Experiment gives Na2MoO4 (Fd-3m) a highest zone-centre phonon of 888 cm⁻¹ (cubic spinel, powder, 300 K, Raman spectroscopy). cubic sodium molybdate was studied in r2SCAN meta-GGA, where its Raman efficiency of the most intense line above 50 cm⁻¹ equals 105.3 10⁻⁹ per cm and steradian, its differential Raman cross-section per unit volume summed over all non-LO lines above 50 cm⁻¹ equals 259.9 10⁻⁹ per cm and steradian, its integrated intensity of the strongest Raman mode normalized to the total spectral area equals 41 % and its maximum phonon frequency ω_max at the Gamma point (no NAC) equals 910 1/cm.